When CaWO4 (P2/c) (+1.6% biaxial strain in the (100) plane, other dimensions held) is calculated with DFT-r2SCAN, the ε(0) is 14.2. Experimentally, unstrained CaWO4 (I41/a) has a static permittivity of 10.7 (powder, microwave permittivity measurement).